{"formula": "HfIr5Al4", "sg": "P4/mmm", "xc": "vdW-DF2", "heat of formation [eV per atom]": -0.96}
{"formula": "CaZn3Ge", "sg": "I4mm", "xc": "r2SCAN", "remark": "doubtful: it relaxed to a cell whose proportions differ from the given one's by over 8%", "heat of formation [eV per atom]": -0.38}
{"formula": "Sr2ZrPbO6", "sg": "R3", "xc": "r2SCAN", "remark": "doubtful", "heat of formation [eV per atom]": -2.75}
{"formula": "magnesium gallium selenide", "sg": "P-42m", "xc": "SOGGA", "heat of formation [eV per atom]": -0.70}
{"formula": "LaScO3", "sg": "P-6m2", "xc": "HSE06", "heat of formation [eV per atom]": -3.38}
{"formula": "In8Bi7P", "sg": "F-43m", "xc": "PBEsol", "heat of formation [eV per atom]": 0.06}
{"formula": "Hg2BC2", "sg": "I4/mmm", "xc": "optB88-vdW", "heat of formation [eV per atom]": 1.23}
{"formula": "CdPb3TeSSe2", "sg": "Amm2", "xc": "PBEsol", "heat of formation [eV per atom]": -0.43}
{"formula": "CsMgP", "sg": "P4/nmm", "xc": "SCAN", "heat of formation [eV per atom]": -0.79}
{"formula": "Cd4ZnSTe4", "sg": "Cm", "xc": "PBEsol", "heat of formation [eV per atom]": -0.43}
{"formula": "CdMg2O3", "sg": "P3m1", "xc": "PBEsol", "heat of formation [eV per atom]": -2.06}
{"formula": "ZrPt2SSe5", "sg": "P3m1", "xc": "HSE06+D3(BJ)", "remark": "doubtful: it includes the strain energy of another functional's geometry", "heat of formation [eV per atom]": -0.81}
{"formula": "Al4P3Sb", "sg": "Pmm2", "xc": "r2SCAN", "heat of formation [eV per atom]": -0.58}
{"formula": "Si3CGe2", "sg": "I-4m2", "xc": "LDA", "heat of formation [eV per atom]": 0.27}
{"formula": "ZrTaW8", "sg": "P-1", "xc": "rev-vdW-DF2", "remark": "doubtful: it includes the strain energy of another functional's geometry", "heat of formation [eV per atom]": 0.00}
{"formula": "Ti3Bi2", "sg": "R-3m", "xc": "PET-OMat-S (machine-learned potential)", "heat of formation [eV per atom]": -0.17}
{"formula": "TiPt2Al", "sg": "Fm-3m", "xc": "HSE06", "heat of formation [eV per atom]": -1.08}
{"formula": "Ca2LaTaO6", "sg": "C2/m", "xc": "r2SCAN", "heat of formation [eV per atom]": -3.34}
{"formula": "Ti4Ta3VMn2", "sg": "Amm2", "xc": "MACE-MPA-0 (machine-learned potential)", "heat of formation [eV per atom]": -0.03}
{"formula": "In2AlGaS2TeSe", "sg": "Pm", "xc": "LDA", "heat of formation [eV per atom]": -0.52}
{"formula": "MgYAlGe2", "sg": "P3m1", "xc": "PBEsol", "heat of formation [eV per atom]": -0.51}
{"formula": "CaB2Te4", "sg": "Cccm", "xc": "r2SCAN+rVV10", "heat of formation [eV per atom]": -0.32}
{"formula": "ZnY4Se7", "sg": "Cm", "xc": "LDA", "heat of formation [eV per atom]": -1.68}
{"formula": "Mg3IrAu2", "sg": "P4/mmm", "xc": "rMS-RPBEl", "heat of formation [eV per atom]": -0.50}
{"formula": "barium bismuth oxyborate", "sg": "C2/m", "xc": "LDA", "remark": "doubtful: it includes the strain energy of another functional's geometry", "heat of formation [eV per atom]": -2.52}
{"formula": "lanthanum diantimonide", "sg": "P21/c", "xc": "PBEsol", "heat of formation [eV per atom]": -0.90, "observed": "LaSb2 (Cmce): formation enthalpy -276 kJ/mol (300 K, direct-reaction isoperibol calorimetry)"}
{"formula": "LiScCu4", "sg": "F-43m", "xc": "HSE06", "heat of formation [eV per atom]": -0.14}
{"formula": "Nb4TeS", "sg": "Imma", "xc": "LDA", "remark": "doubtful: it includes the strain energy of another functional's geometry", "heat of formation [eV per atom]": -0.54}
{"formula": "LaYTe2F2", "sg": "P2/m", "xc": "HSE06", "heat of formation [eV per atom]": -2.81}
{"formula": "Al2SbBi", "sg": "I-42d", "xc": "LDA", "remark": "doubtful: it includes the strain energy of another functional's geometry", "heat of formation [eV per atom]": -0.04}
{"formula": "Cd3ZnTe4", "sg": "Amm2", "xc": "rSCAN", "remark": "doubtful: it includes the strain energy of another functional's geometry", "heat of formation [eV per atom]": -0.55}
{"formula": "CsLaTi2O6", "sg": "C2/m", "xc": "PBEsol", "heat of formation [eV per atom]": -3.02}